{"formula": "hexagonal MnCoGe", "sg": "P63/mmc", "case": "+3% uniaxial strain along [11-20]", "xc": "vdW-DF-cx", "magnetic moment per atom [μB/atom]": 0.9, "expt.": "MnCoGe (hexagonal Ni2In-type, P63/mmc): saturation moment per atom 0.9267 μB (literature measurement)"}
{"formula": "MnZnS2", "sg": "P-4m2, #115", "xc": "r2SCAN+SOC", "magnetic moment per atom [μB/atom]": 0.0}
{"formula": "FePtCoNi5", "sg": "P4/mmm, #123", "xc": "LDA", "magnetic moment per atom [μB/atom]": 1.0}
{"formula": "L12 MnNi3", "case": "+0.8% equibiaxial strain in (001)", "xc": "GGA-PBEsol", "magnetic moment per atom [μB/atom]": 1.1, "expt.": "unstrained MnNi3 (Cu3Au(L1_2) type, ordered, Pm-3m): saturation moment per atom 1.1 μB (extrapolated to 0 K, highest reported value)"}
{"formula": "Mn2CoAl", "sg": "F-43m, #216", "case": "-0.5% uniaxial deformation along [001]", "xc": "WC", "magnetic moment per atom [μB/atom]": 1.9, "expt.": "unstrained Mn2CoAl (F-43m): saturation moment per atom 0.5 μB (polycrystal, 5 K, SQUID magnetometry)"}
{"formula": "AuCoPd2As2", "sg": "P-4m2, #115", "xc": "PBEsol+SOC", "magnetic moment per atom [μB/atom]": 0.2}
{"formula": "AgMn2InTe4", "sg": "I-42m, #121", "case": "-1.5% equibiaxial strain in (001)", "xc": "HSE", "magnetic moment per atom [μB/atom]": 0.0}
{"formula": "Mo2VC", "sg": "P6_3/mmc, #194", "xc": "r2SCAN+D3(BJ)", "magnetic moment per atom [μB/atom]": 0.2}
{"formula": "FeIr5", "sg": "Cmmm, #65", "xc": "TPSS", "magnetic moment per atom [μB/atom]": 0.0}
{"formula": "Y2MnRu3Si4", "sg": "C222", "xc": "GGA-PBEsol", "remark": "doubtful: it relaxed to a cell whose proportions differ from the given one's by over 8%", "magnetic moment per atom [μB/atom]": 0.2}
{"formula": "TiCu3", "sg": "Pm-3m", "case": "on the lattice of TiPd3", "xc": "LDA", "magnetic moment per atom [μB/atom]": 0.2}
{"formula": "CaMoAsO6", "sg": "P312, #149", "xc": "LAK", "magnetic moment per atom [μB/atom]": 0.1}
{"formula": "FeNi2Se4", "sg": "C2/m", "xc": "WC", "magnetic moment per atom [μB/atom]": 0.3}
{"formula": "MoNi3", "sg": "I4/mmm", "case": "on the lattice of MoPt3", "xc": "GGA-PBEsol", "magnetic moment per atom [μB/atom]": 0.0}
{"formula": "TbOF", "sg": "P4/nmm, #129", "xc": "LDA", "magnetic moment per atom [μB/atom]": 2.0}
{"formula": "Ca2Au2CoNiP4", "sg": "C222, #21", "xc": "GGA-PBEsol", "remark": "doubtful: the cell isn't fully relaxed", "magnetic moment per atom [μB/atom]": 0.0}